DFT results

According to r²SCAN+D4, Ga6P3AsSb2 in P3m1 has a volume of 23.1 Å³ per atom. According to evGW0@PBEsol, TiGeSi2O8 in Pm has a calculated Eg of 4.08 eV. At the HSE06 hybrid DFT level, Pb2ZnS3 in Amm2 shows a calculated Eg of 1.12 eV. According to DFT (PBEsol), NiCu3Al in I4mm (at 5 GPa) has an average DOS within approximately ±0.2 eV of the Fermi level of 0.430 states/eV per atom. At the HSE06+D3(BJ) level, AsOF in Pnma shows a formation enthalpy of -1.59 eV per atom. At the r2SCAN meta-GGA level, EuCd in Pnma shows a volume of 31.9 Å³ per atom. According to HSE06+D3, C16H12O2 in P2_1/c (remark: doubtful) has an electron effective mass m* of 4.15 m_e. According to r2SCAN meta-GGA, ordered Cd0.2Zn0.8S0.4Se0.6 in Imm2 has a calculated smallest direct gap of 1.734 eV. According to DFT (PBEsol), PdAu2InBi in P3m1 has an average DOS within approximately ±0.2 eV of the Fermi level of 0.458 states/eV per atom. At the PET-OMAD-S (machine-learned potential) level, Hg2Sn4Se5Te in P3m1 (remark: without LO-TO splitting) shows a highest optical phonon frequency at Γ of 138 1/cm. According to MACE-MPA-0 (machine-learned potential), Gd6TaO12 in R-3 has a minimum optical phonon frequency ω_min at the Γ point (imaginary modes negative) of 83.11 1/cm. According to DFT (PBEsol), Cr2SnC in R3m (remark: without LO-TO splitting) has a highest optical phonon frequency at Γ of 663 1/cm. At the HSE06 hybrid DFT level, CuH3NBr in P2_1 shows a calculated Eg of 2.89 eV. At the HSE06 hybrid DFT level, ZnGa2S2TeSe in P1 (+1.6% uniaxial strain along [001]) shows a mean transverse normal strain of -0.465 %. According to EAM (force field), L12 TiCo3 in Pm-3m (+1.6% uniaxial strain along [111]) has a volume of 12.7 Å³ per atom. As measured, unstrained TiCo3 (Pm-3m) has a volume of 11.38 Å³/atom (diffraction). According to HSE06 hybrid DFT, AcLaTl2Te3Se in C2/m (+1% biaxial strain in the (001) plane, other dimensions held) has an electron effective mass m* of 0.67 m_e. According to r2SCAN meta-GGA, H-type La2Si2O7 in P-1 (+1.5% uniaxial strain along [010], other dimensions held) has a static dielectric constant of 14.5. According to r2SCAN meta-GGA, ordered Ta0.5Nb0.5Pd2 in Cmmm (+2% biaxial strain in the (001) plane) has a length of lattice vector a of 4.847 Å, a lattice parameter b of 8.586 Å, a c-axis lattice parameter of 4.687 Å, a volumetric mass density of 11.91 g/cm^3, a mean NN distance of 2.724 Å and a minimum first-shell distance around Nb of 2.725 Å. According to rev-vdW-DF2, Cd2Al2Se3Te2 in P-3m1 has an electron effective mass m* of 0.31 m_e. According to PET-MAD-S 1.6 (machine-learned potential), Au4AgIn in Cmmm has a volume of 18.5 Å³ per atom. According to DFT (PBEsol), CrPt4Pd3 in I4/mmm has a calculated Eg of 0.00 eV. At the HSE06 hybrid DFT level, LaPd2Sb in Fm-3m shows a formation enthalpy of -1.05 eV per atom. At the r2SCAN meta-GGA level, δ-AuSn in P63/mmc (+1% biaxial strain in the (0001) plane) shows a length of lattice vector a of 4.404 Å, a c-axis lattice parameter of 5.553 Å, a volumetric mass density of 11.24 g/cm^3, a mean NN distance of 2.837 Å, a minimum first-shell distance around Au of 2.776 Å and a longest Au–X distance (X = first-shell neighbor) of 2.897 Å. In the lab, unstrained AuSn (hP4, P63/mmc) shows a = 4.322, c = 5.523 Å. In the lab, unstrained AuSn (δ, NiAs type, P63/mmc) shows a density of 11.74 g/cm³. At the DFT (PBEsol) level, ZrTaNbSb in I4/mmm shows a B0 of 156 GPa. At the DFT (PBEsol) level, USn in P4/mmm shows a formation enthalpy of 0.12 eV per atom. According to TM, Zr2HgGa in P4/mmm has an average DOS within approximately ±0.2 eV of the Fermi level of 0.750 states/eV per atom and a Fermi velocity averaged over the Fermi surface of 3.962 10⁵ m/s. At the PET-OMat-S (machine-learned potential) level, Ba2SrScO6 in Fm-3m shows a volume of 17.6 Å³ per atom. According to PBEsol+DMFT, FeNi4Zn3 in P4/mmm has a highest long-lived on-site d-electron moment in the paramagnetic (PM) phase of 2.293 μ_B and a largest instantaneous d-shell moment m_inst of 2.613 μ_B. According to OFR2, HfPdGa in P-62m has a formation enthalpy of -0.73 eV per atom. According to r2SCAN meta-GGA, Sc2SbSe in R-3m has a length of lattice vector a of 4.001 Å, a c-axis lattice parameter of 19.77 Å, a volumetric mass density of 5.281 g/cm^3, a mean NN distance of 2.813 Å, a minimum first-shell distance around Se of 2.788 Å and a longest Se–X distance (X = first-shell neighbor) of 2.788 Å. At the PBEsol+SOC level, Fe5AlSi4 in P4/mmm shows an average DOS within approximately ±0.2 eV of the Fermi level of 0.348 states/eV per atom. At the r²SCAN+SOC level, Nb2AlW12 in I4/m (+3% shear strain between [110] and [001]) shows an average DOS within approximately ±0.4 eV of the Fermi level of 0.508 states/eV per atom.